Lattice constant c, by material and method

### K2NiF4-type Rb2ZnF4
| source | value | notes |
|---|---|---|
| DFT-PBEsol | 13.57 Å | calculated |
| DFT-r2SCAN | 13.68 Å | calculated |
| DFT-HSE06 | 13.78 Å | calculated |
| lab | 13.28 Å | K2NiF4 type |

### Chevrel-phase EuMo6Se8
| source | value | notes |
|---|---|---|
| DFT-PBEsol | 11.94 Å | calculated |
| lab | 12 Å | rhombohedral, hexagonal axes |

### KDP-type NH6AsO4
| source | value | notes |
|---|---|---|
| DFT (LDA) | 7.698 Å | calculated |
| PBE0 | 8.285 Å | calculated |
| DFT-PBEsol | 8.155 Å | calculated |
| DFT-r2SCAN | 7.799 Å | calculated |
| DFT-PBE | 8.425 Å | calculated |
| lab | 7.718 Å | tetragonal, paraelectric |
| lab | 7.72 Å | tetragonal, paraelectric, 298 K |
| lab | 7.729 Å | 298 K |

### EuCuBi (P63/mmc)
| source | value | notes |
|---|---|---|
| DFT-PBEsol | 8.11 Å | calculated |
| lab | 8.521 Å | hexagonal ZrBeSi-type, single crystal, 180 K, single-crystal X-ray diffraction |

### Ti5P3 (P63/mcm)
| source | value | notes |
|---|---|---|
| DFT-r2SCAN | 5.049 Å | calculated |
| lab | 5.09 Å | Mn5Si3 type, P-rich |
| lab | 5.083 Å | Mn5Si3 type, Ti-rich |

### GdPt2In (P63/mmc)
| source | value | notes |
|---|---|---|
| DFT-PBEsol | 8.942 Å | calculated |
| lab | 8.993 Å | X-ray diffraction |

### NdCo9Si2 (I41/amd)
| source | value | notes |
|---|---|---|
| DFT-PBE | 6.303 Å | calculated |
| lab | 6.328 Å | BaCd11-derived tetragonal, polycrystal, along c, X-ray diffraction |

### Hf6CoBi2 (P-62m)
| source | value | notes |
|---|---|---|
| DFT-PBE | 3.622 Å | calculated |
| lab | 3.626 Å | polycrystal, powder XRD |